Calculated properties

Calculations on In₂GaN₃ (space group #164) (+1.5% uniaxial strain parallel to [0001]) with GFN1-xTB (tight binding) yield a volume of 13.2 Å³ per atom.

Calculations on Ta₅WLi₄ (space group #65) with MACE-MPA-0 (machine-learned potential) (remark: doubtful: it relaxed to a cell whose proportions differ from the given one's by over 8%) yield a formation energy of 0.30 eV per atom.

With HSE06 hybrid DFT, we obtain for rock-salt InN (space group Fm-3m) (+1% uniaxial strain along [111]) (remark: without LO-TO splitting) a highest zone-center phonon frequency of 273 cm⁻¹. Experiment gives InN (F-43m) a highest zone-centre phonon of 457 cm⁻¹ (film, Raman scattering).

Calculations on YMn₂Si₂ (space group #69) with r2SCAN meta-GGA yield a net magnetic moment of 0.89 μB per atom.

Calculations on TaSiP2 (space group Amm2) with DFT (PBEsol) yield a density of 7.341 g/cm³, a mean distance to the nearest neighbour of 2.379 Å, a lattice constant a of 3.412 Å, a lattice constant b of 3.373 Å, a lattice constant c of 10.65 Å and a mean distance from the Ta site to its 9 nearest neighbours of 2.692 Å.

Calculations on GeTiO₄ (space group #65) (in the GeSiO₄ lattice) with TASK yield a theoretical smallest direct gap of 2.466 eV.

With PET-OMAD-S (machine-learned potential), we obtain for ZnSnO₃ (space group #155) an elastic constant C44 of 50.25 GPa, a Poisson's ratio (Hill average) of 0.351, a longitudinal speed of sound in a polycrystal of 5.935 km/s, a transverse speed of sound in a polycrystal of 2.841 km/s and an elastic Debye temperature of 422.6 K.

Calculations on Sr₂Ni₂Ru₂Si₃Ge (space group #5) ((001) biaxial strain, ε = +1.5%) with r2SCAN+rVV10 yield a density of states within about 0.2 eV of the Fermi level of 0.361 states/eV per atom, an energy relative to the unstrained cell of 4.645 meV/atom and a mean in-plane stress, positive in tension of 2.732 GPa.

Calculations on SrLu₂O₄ (space group #227) (in the CaLu₂O₄ lattice) with HSE06 hybrid DFT yield a theoretical band gap of 5.17 eV.

Calculations on InGa₂Ge (space group #166) with r2SCAN meta-GGA (remark: doubtful: the k-mesh, or the interpolation on it, may be too coarse) yield a lattice constant a of 3.081 Å and a lattice constant c of 30.03 Å.

With HISS, we obtain for ReIn (space group #191) (in the MnIn lattice) a theoretical band gap of 0.00 eV.

Calculations on GaGe₂Sb (space group #122) (at 1.5 gigapascals) with r2SCAN meta-GGA yield a change in volume of -2.437 %.